Calculated properties

AsCu3Se4 in Fmm2 by DFT-PBEsol → theoretical band-gap energy 0.00 eV [experimental value: AsCu3Se4 (I-42m): band gap = 0.88 eV (298 K)]
AlCu2Nb in P4/mmm by DFT-HSE06 → theoretical band-gap energy 0.00 eV
As2Nb in C2/m by PBE0 (remark: doubtful) → theoretical band-gap energy 0.53 eV [experimental value: band gap = 0 eV (a metal, no gap)]
ORbS2V2 in P4/mmm, lattice parameters set to CsV2S2O values by DFT-PBEsol → theoretical band-gap energy 0.00 eV
C4HfMoTi2 in C2/m, lattice parameters set to Ti2VMoC4 values by DFT-HSE06 → theoretical band-gap energy 0.00 eV
CdSSeSn in P2/m by PBE0 → theoretical band-gap energy 1.06 eV
3R-WS2 in R3m, +1% uniaxial strain along [1-100] by M06-2X → theoretical band-gap energy 3.68 eV [experimental value: unstrained WS2 (3R, R3m): optical gap = 2.07 eV]
B8P6SbAs in Amm2, -1.2% uniaxial strain along [001] by DD-RSH-CAM → theoretical band-gap energy 1.63 eV